{"formula": "BaHgPuTe3", "sg": "P21/m", "xc": "r2SCAN+rVV10", "cell volume per atom [Å³ per atom]": 34}
{"formula": "La3SeS2", "sg": "Immm", "xc": "r2SCAN+rVV10", "cell volume per atom [Å³ per atom]": 26}
{"formula": "Al2Pd5Mn", "sg": "I4/mmm", "xc": "r2SCAN", "cell volume per atom [Å³ per atom]": 15}
{"formula": "RbHf2P3O12", "sg": "R-3c", "xc": "r2SCAN", "cell volume per atom [Å³ per atom]": 15}
{"formula": "Mg6Zn2Sn", "sg": "Immm", "xc": "r2SCAN", "cell volume per atom [Å³ per atom]": 21}
{"formula": "Pt6Ni5Hf", "sg": "Cmmm", "xc": "r2SCAN", "cell volume per atom [Å³ per atom]": 14}
{"formula": "C15H19NO4", "sg": "P-1", "xc": "r2SCAN+rVV10", "cell volume per atom [Å³ per atom]": 8}
{"formula": "Al3Cr2Mo4C3", "sg": "C2/c", "xc": "r2SCAN", "cell volume per atom [Å³ per atom]": 13}
{"formula": "Zn4Rh2Sr3", "sg": "C2/m", "xc": "r2SCAN", "cell volume per atom [Å³ per atom]": 24}
{"formula": "In2CoLa6", "sg": "C2/m", "xc": "r2SCAN", "cell volume per atom [Å³ per atom]": 32}
{"formula": "PaCo2K3O6", "sg": "C2/m", "xc": "r2SCAN+U", "cell volume per atom [Å³ per atom]": 14}
{"formula": "Al2IrRhMn2Ti2", "sg": "P-4m2", "xc": "r2SCAN", "cell volume per atom [Å³ per atom]": 14}
{"formula": "C17H16O3", "sg": "P21", "xc": "r2SCAN+rVV10", "cell volume per atom [Å³ per atom]": 9}
{"formula": "C2H5N5", "sg": "P31", "xc": "r2SCAN+rVV10", "cell volume per atom [Å³ per atom]": 8, "lab value": "volume 8.86 Å³/atom (294 K, diffraction)"}
{"formula": "USe2Br2", "sg": "C2/m", "xc": "r2SCAN+rVV10", "cell volume per atom [Å³ per atom]": 31}
{"formula": "Hf", "sg": "R-3m", "xc": "r2SCAN", "cell volume per atom [Å³ per atom]": 22, "lab value": "Hf (P63/mmc): volume 22.38 Å³/atom (diffraction)"}